Calculated properties

Cu2ZnSnS4 (I-42m), Ga substituting for Zn, 1 in 4 by PBEsol => cell length a 5.419 Å, c-axis length 10.69 Å, mean dopant–neighbour distance over the 4 closest atoms 2.298 Å, lattice volume change on a per-atom basis 0.981 %
zinc blende gallium bismuthide, (110) slab, 9.1 Å film by PBE => γ_surf 0.31 J m-2
tetragonal silicon disulfide (I-42d) by PBE => ΔHf -0.63 eV per atom [lab value: SiS2 (Ibam): formation enthalpy -250.6 kJ/mol (298 K)]
4Ha-niobium diselenide, free-standing 2D crystal, 5 layers by PBEsol => average DOS within approximately ±0.2 eV of the Fermi level 0.867 states/eV per atom
TiW2 (Fmmm) by SevenNet-l3i5 (machine-learned potential) => cell volume per atom 16.1 Å3/atom
L21 VCo2Si, (110) slab, 6.0 Å film by PBE => mean nearest-neighbor separation 2.378 Å, film thickness t from the outermost nuclear positions 4.073 Å, shortest interatomic contact 2.330 Å
Mo3Sb7 (Im-3m), As substituting for Sb (7-fold site), 1 in 28 by SevenNet-0 (machine-learned potential) => energy of substitution -0.27 eV
Cd2MnS3 (Imm2), (010) surface, 12.1 Å film by PBE => VBM depth below vacuum 5.15 eV
aluminum antimonide, (110) slab, 6.5 Å film by RPBE (remark: doubtful: it includes the strain energy of another functional's geometry) => γ_surf 0.48 J m-2
BeZnSeTe (P3m1) by PBE => cell length a 4.019 Å, c-axis length 6.605 Å
SrPdCdGa2 (Cmme), substitutional Mg on the Cd site (Mg_Cd), 1 in 6 by PBEsol => average DOS within approximately ±0.4 eV of the Fermi level 0.517 states/eV per atom
Sr2ZrTiO6 (I4/m), substitutional Y on the Zr site (Y_Zr), 1 in 4 by SevenNet-l3i5 (machine-learned potential) => energy of substitution 1.90 eV
nickel diantimonide (Pnnm), (001) slab, 5.8 Å film by r2SCAN+rVV10 (remark: doubtful: it includes the strain energy of another functional's geometry) => γ_surf 1.14 J m-2
SnCdTe2 (R-3m), (11-20) slab, 6.5 Å film by LDA => γ_surf 0.52 J m-2
GaAl2As2P (Cm), (010) slab, 4.0 Å film by MS2 => conduction band minimum below the vacuum level 3.65 eV
LaNi2P2 (I4/mmm), (100) slab, 6.0 Å film by PET-OMat-S (machine-learned potential) => γ_surf 1.20 J m-2
aluminum arsenide, slab model of the (10-10) surface, about 14 Å thick, with P for the outermost As by HSE06 => calculated minimum direct band gap 2.432 eV
hexagonal nickel(II) telluride, (10-10) slab, 13.8 Å film by LDA => vacuum work function 4.85 eV
MnSbSe2I (C2/m), neutral Mn-on-Sb antisite defect (Mn_Sb), 30-atom cell by r2SCAN => M_tot per cell 34 μ_B, maximum site-projected spin moment 4.455 μ_B
Hf2SnSiO8 (I-4m2), neutral Hf vacancy (8-fold site), 24-atom cell by HSE06@PBE => calculated energy of the lowest unoccupied state relative to the highest occupied state 3.050 eV
In2Ga4PAs5 (Pmm2), neutral In vacancy (V_In) (next to 2 As and 2 P), 24-atom cell by PBEsol => average outward displacement of the defect's nearest neighbors -0.267 Å, maximum displacement of a host atom from its unrelaxed position 0.349 Å
tiemannite (mercury selenide), (110) slab, 8.7 Å film by PBEsol => conduction band minimum below the vacuum level 4.75 eV
TaNbC (P3m1), substitutional Pb on the Ta site (Pb_Ta), 25% Pb by PBEsol => average DOS within approximately ±0.4 eV of the Fermi level 0.406 states/eV per atom
In2GaAl3N6 (P3m1), neutral In-on-Al antisite defect (In_Al) (site 2 of 3), 36-atom cell, from the pure elements by MACE-MPA-0 (machine-learned potential) => E_f 2.90 eV
1T-platinum ditelluride, (11-20) slab, 10.1 Å film by PBE => vacuum work function 4.79 eV [lab value: PtTe2 (1T, P-3m1): work function 4.65 eV (single crystal, (001) face, ultraviolet photoelectron spectroscopy)]
TlNaF2 (R-3m) by LDA => calculated minimum direct band gap 2.736 eV
KLiNb2O6 (C2) by r2SCAN => cell length a 5.260 Å, length of lattice vector b 9.624 Å, c-axis length 5.479 Å
B3AlN4 (P3m1), (11-20) slab, 6.7 Å film by PBEsol => calculated VBM–CBM gap 2.27 eV
GaAl2As3 (P3m1), (11-20) slab, 4.0 Å film by PBEsol => mean nearest-neighbor separation 2.404 Å, film thickness t from the outermost nuclear positions 2.505 Å, shortest interatomic contact 2.400 Å
TiRu2IrO8 (Cmm2), neutral Ru vacancy (V_Ru) (site 1 of 2), 24-atom cell, from the pure elements by LDA => E_f 4.18 eV
AgCuZn3 (P3m1), (11-20) slab, 4.2 Å film by PBE => vacuum work function 4.01 eV
TaNbC2 (P4/mmm) by PBEsol => average DOS within approximately ±0.2 eV of the Fermi level 0.335 states/eV per atom, avg. Fermi velocity vF 8.683 10⁵ m/s, VRH shear modulus G 243.8 GPa, modulus of elasticity (Hill average) 589.0 GPa, elastic stiffness c11 641.9 GPa, elastic stiffness c12 252.5 GPa